DFT (r2SCAN) gives Ga substituting for Ge (site 3 of 3) in Ge3Si in Pmma (1 in 24) a lattice constant a of 3.975 Å, a lattice constant b of 3.946 Å, a lattice constant c of 11.27 Å, a mean distance from the doped site to its 4 nearest neighbours of 2.420 Å and a change in volume per atom of 0.192 %. MS2 gives FeSi-type RuGe a calculated widest gap near the Fermi level of 0.246 eV and a calculated gap between filled and empty levels of 0.246 eV. Experimentally, it has a band gap of 0.15 eV (B20 cubic, ceramic, electrical resistivity). SevenNet-l3i5 (machine-learned potential) gives Co substituting for Pd (CoPd) in tetragonal RhPdGa in I4mm, tetragonal (sublattice concentration 1/9) (remark: doubtful: it relaxed to a cell whose proportions differ from the given one's by over 8%) a substitution energy of 0.56 eV. r2SCAN+rVV10 predicts that D019 Co3Pt in P6_3/mmc, hexagonal has a calculated band gap of 0.00 eV. DFT-PBEsol gives the (110) surface of Fe3Ni4 in Immm (10.1 Å film) a surface energy of 2.46 J/m². hybrid DFT (HSE06) gives a neutral W antisite on the Na site (WNa) (site 2 of 3) in triclinic Na3LiWO5 in P-1, triclinic (pure-element reservoirs, 40-atom supercell) a formation energy of 5.25 eV. AM05 predicts that tetragonal TaMoN in P4/nmm, tetragonal has a density of states within about 0.4 eV of the Fermi level of 0.279 states/eV per atom. hybrid DFT (HSE06) gives orthorhombic HgZnS2 in Pmc2_1, orthorhombic an electron effective mass of 0.14 electron masses.